(100) monoclinic CoGe surface, 11.6 Å film
functional: LDA
remark: doubtful: the average over energy may be far from the value at the Fermi level itself, and can even change the other way
density of states within about 0.2 eV of the Fermi level: 0.757 states/eV per atom

WSiC2 (P3m1), (11-20) surface, 4.6 Å film
functional: optB86b-vdW
density of states within about 0.2 eV of the Fermi level: 0.432 states/eV per atom

(11-20) BeTiB surface (P-6m2), 4.9 Å film
functional: LDA
density of states within about 0.2 eV of the Fermi level: 0.699 states/eV per atom

LiBi (P4/mmm), (110) surface, 18.8 Å film
functional: r²SCAN
density of states within about 0.2 eV of the Fermi level: 0.385 states/eV per atom

(0001) Au3Mg2 surface (P-3m1), 5.6 Å film
functional: LDA (VWN)
remark: doubtful
density of states within about 0.2 eV of the Fermi level: 0.343 states/eV per atom

(110) bcc In surface, 5.4 Å film
functional: PBE
remark: doubtful
density of states within about 0.2 eV of the Fermi level: 0.701 states/eV per atom

(110) TaNbC2 surface (P4/mmm), 4.5 Å film
functional: PBEsol
density of states within about 0.2 eV of the Fermi level: 0.391 states/eV per atom

TiTaC2 (R-3m)
functional: RPBE
density of states within about 0.2 eV of the Fermi level: 0.296 states/eV per atom
mean Fermi velocity: 6.760 10⁵ m/s

(10-10) PdCo2Si6 surface (P-3m1), 6.5 Å film
functional: PBEsol
density of states within about 0.2 eV of the Fermi level: 0.479 states/eV per atom

(10-10) Hf2CN surface (P-3m1), 5.4 Å film
functional: r²SCAN
density of states within about 0.2 eV of the Fermi level: 0.668 states/eV per atom

CrNbSe4 (P2/m), 2D form, 1 layer
functional: rev-vdW-DF2
density of states within about 0.2 eV of the Fermi level: 0.435 states/eV per atom
spin polarisation near the Fermi level: 9.49 %
largest spin moment on one atom: 2.464 μB

HfVN2 (P-6m2)
functional: vdW-DF-cx
density of states within about 0.2 eV of the Fermi level: 0.437 states/eV per atom
mean Fermi velocity: 3.295 10⁵ m/s

IrPtGe2 (Pmc2_1)
functional: PBE
density of states within about 0.2 eV of the Fermi level: 0.164 states/eV per atom

Hf2S2SeTe (Pm), 2D form, 1 layer
functional: rev-vdW-DF2
density of states within about 0.2 eV of the Fermi level: 0.151 states/eV per atom

TiMoN2 (P-3m1), (10-10) surface, 4.9 Å film
functional: LDA
density of states within about 0.2 eV of the Fermi level: 0.512 states/eV per atom

Ni2GeSi (Pmc21)
functional: optB88-vdW
density of states within about 0.2 eV of the Fermi level: 0.282 states/eV per atom

FeB-type HfSi (Pnma)
functional: r²SCAN+rVV10
density of states within about 0.2 eV of the Fermi level: 0.199 states/eV per atom

(001) marcasite FeTe2 surface (Pnnm), 7.8 Å film
functional: vdW-DF-cx
remark: doubtful
density of states within about 0.2 eV of the Fermi level: 1.053 states/eV per atom

Fe2B (I4/mcm), (101) surface, 4.8 Å film
functional: PBE
density of states within about 0.2 eV of the Fermi level: 0.783 states/eV per atom
spin polarisation near the Fermi level: -35.30 %
largest spin moment on one atom: 2.647 μB

(0001) Ru surface, 12.7 Å film
functional: LDA (VWN)
density of states within about 0.2 eV of the Fermi level: 0.966 states/eV per atom

Bh CoPt (P-6m2), (11-20) surface, 5.4 Å film
functional: PBEsol
density of states within about 0.2 eV of the Fermi level: 1.469 states/eV per atom
spin polarisation near the Fermi level: -72.63 %
largest spin moment on one atom: 2.005 μB

LuPd3 (Pm-3m)
functional: PBEsol
density of states within about 0.2 eV of the Fermi level: 0.595 states/eV per atom
mean Fermi velocity: 3.995 10⁵ m/s

(100) Li2Au5 surface (C2/m), 14.0 Å film
functional: LDA
density of states within about 0.2 eV of the Fermi level: 0.277 states/eV per atom

(111) α-Cr surface, 7.3 Å film
functional: WC
density of states within about 0.2 eV of the Fermi level: 0.964 states/eV per atom

Mo2ReS5Se (Cm), 2D form, 2 layers
functional: PBE+D3(BJ)
density of states within about 0.2 eV of the Fermi level: 0.553 states/eV per atom

(110) AgPAsI surface (Pmm2), 8.2 Å film
functional: PBE+D3(BJ)
remark: doubtful
density of states within about 0.2 eV of the Fermi level: 0.164 states/eV per atom

(11-20) BaHfCCl surface (R3m), 3.6 Å film
functional: PBE
density of states within about 0.2 eV of the Fermi level: 0.512 states/eV per atom

Co (Fm-3m)
functional: LDA
density of states within about 0.2 eV of the Fermi level: 1.148 states/eV per atom
mean Fermi velocity: 3.712 10⁵ m/s
spin polarisation near the Fermi level: -67.18 %
largest spin moment on one atom: 1.622 μB
experiment: Co (cubic close-packed (fcc), nanocrystalline, Fm-3m): ordered moment = 1.8 μB (film, 21.6 nm, for Co, 300 K, SQUID magnetometry)

(100) PtNi3Al4 surface (Cmmm), 8.7 Å film
functional: PBEsol
density of states within about 0.2 eV of the Fermi level: 0.518 states/eV per atom

(101) KFe2As2 surface (I4/mmm), 3.6 Å film
functional: PBE
remark: doubtful
density of states within about 0.2 eV of the Fermi level: 0.663 states/eV per atom

Al, slab model of the (110) surface, about 10 Å thick, with Cu for the outermost Al
functional: LDA
density of states within about 0.2 eV of the Fermi level: 0.316 states/eV per atom

Co3Ag (Pmmn)
functional: PBEsol
density of states within about 0.2 eV of the Fermi level: 1.078 states/eV per atom
spin polarisation near the Fermi level: -73.21 %
largest spin moment on one atom: 1.817 μB